Computed values

L21 Ni2CuSn | DFT-r2SCAN | formation energy: -0.12 eV atom⁻¹
SnPbSeTe (Pmn21), at 6 GPa | DFT (LDA) (remark: doubtful: the gap is so narrow that the bands may be crossed or inverted) | calculated minimum vertical band gap: 0.383 eV
MoVP2I2 (No. 187), at a pressure of 0.5 GPa | HSEsol | largest atomic spin magnetic moment: 1.731 μB
YVO2Se2 (P-4m2), at 1.5 GPa | DFT-PBE | (V − V0)/V0: -4.644 %
Bi2Se2Te, sheet | DFT (LDA) | calculated minimum vertical band gap: 1.260 eV
Co2Ni2SiGe3 (No. 6), at the lattice parameters of Pd2Ni2SiGe3 | DFT-r2SCAN | average nearest-neighbor distance: 2.371 Å | average distance from the Co site to its 10 nearest neighbors: 2.609 Å
KLaTi2O6 (Amm2) | DFT-PBEsol | volume per atom: 11.8 A^3/atom
TiCrTe2 (No. 164) | DFT-PBEsol | magnetic moment per atom: 0.97 μB/atom
TiPtSi (Pnma), -1.2% biaxial strain in the (100) plane | DFT-r2SCAN | longest center-to-vertex distance in the Ti coordination polyhedron: 3.401 Å | ε⊥ (normal to the (100) plane): 1.107 %
Sr2ZrRuO6 (I4/m) | DFT-PBE (remark: doubtful: it includes the strain energy of another functional's geometry) | formation energy: -2.54 eV atom⁻¹
Ta2S5 (No. 55) | MACE-MPA-0 (machine-learned potential) | lowest optical-branch frequency at the BZ center (negative for an imaginary mode): 24.71 cm-1
Ge5Si7 (P3m1) | DFT-PBE | K0: 76 GPa
BVO4 (No. 65) | PBE+U | effective mass of electrons: 0.48 mₑ
w-aluminum nitride, -4.5% uniaxial deformation along [11-20], cell otherwise fixed | DFT-r2SCAN | calculated minimum vertical band gap: 5.062 eV; vs experimental value: unstrained AlN (wurtzite, P63mc): band gap = 6.2 eV (298 K)
WMo3N4 (No. 164), uniaxial strain ∥ [1-100]: -1% | PET-MAD-S 1.6 (machine-learned potential) | volume per atom: 9.9 A^3/atom
trigonal BaSi2 (P-3m1), +4.5% shear strain between [11-20] and [0001] | DFT-r2SCAN | average DOS within approximately ±0.2 eV of the Fermi level: 0.283 states/eV per atom | total energy per atom referenced to zero strain: 8.333 meV/atom | tangential stress: 2.303 GPa
SnSi3O8 (No. 5) | MS2 | effective mass of electrons: 0.73 mₑ
Co3Pd2Ni3 (Pm), +2% biaxial strain in the (001) plane | DFT-PBE | magnetic moment per atom: 1.03 μB/atom
PbBi2Se4, sheet, +1% uniaxial strain in its plane, at right angles to a shortest lattice vector | PW91 | effective mass of electrons: 0.11 mₑ
lutetium nickel borocarbide (No. 139) | DFT-PBE | volume per atom: 10.6 A^3/atom
InB2N3 (No. 12) | DFT (LDA) (remark: doubtful: it includes the strain energy of another functional's geometry) | formation energy: -0.64 eV atom⁻¹
Mo6GaAs (Pm-3), on the lattice of Mo6GaSb | DFT-PBE | average DOS within approximately ±0.2 eV of the Fermi level: 0.513 states/eV per atom
PbZrN2 (No. 156) | PET-MAD-S 1.6+D3(BJ) (machine-learned potential) | lowest optical-branch frequency at the BZ center (negative for an imaginary mode): 69.05 cm-1
h-BN (P63/mmc), +2.4% uniaxial strain along [11-20] | rev-vdW-DF2 (remark: doubtful) | directional harmonic mean hole mass ⟨1/mh*⟩⁻¹: 1.012 mₑ
B1 strontium selenide | MS2 | volume per atom: 30.8 A^3/atom; vs experimental value: volume = 30.23 Å³/atom (diffraction)
VRu5Co4 (No. 123) | PET-OMat-S (machine-learned potential) | volume per atom: 12.8 A^3/atom
Ti2Si3C5 (No. 156), uniaxial strain ∥ [0001]: -1% | DFT-PBE (remark: doubtful: it includes the strain energy of another functional's geometry) | total energy per atom referenced to zero strain: 2.807 meV/atom
ZnHgBr4, sheet, +3.6% biaxial strain in its plane | SCAN | CBM depth below vacuum: 5.03 eV
HfIn3N4 (No. 221) | DFT-PBE | volume per atom: 13.1 A^3/atom
TaBSi2 (P3m1) | DFT-PBEsol | lowest optical-branch frequency at the BZ center (negative for an imaginary mode): 229.8 cm-1
CsPbBr2Cl (No. 123), biaxial ε∥ = -0.8%, (100) plane | SevenNet-0+D3(BJ) (machine-learned potential) | volume per atom: 39.5 A^3/atom
LiLaMo2O8 (I-4), at 8 GPa | MACE-MPA-0 (machine-learned potential) | volume per atom: 12.7 A^3/atom